DFT results

[LDA] CrMoNb3N5 (P3m1, #156), at 9 GPa: D(E) averaged from about 0.2 eV below to about 0.2 eV above EF = 0.432 states/eV per atom
[vdW-DF-cx] B20 nickel monosilicide (P213, #198), +2% uniaxial strain along [001], other dimensions held: theoretical energy gap = 0.00 eV [experimental value: unstrained NiSi (Pnma): band gap 0 eV (a metal, no gap)]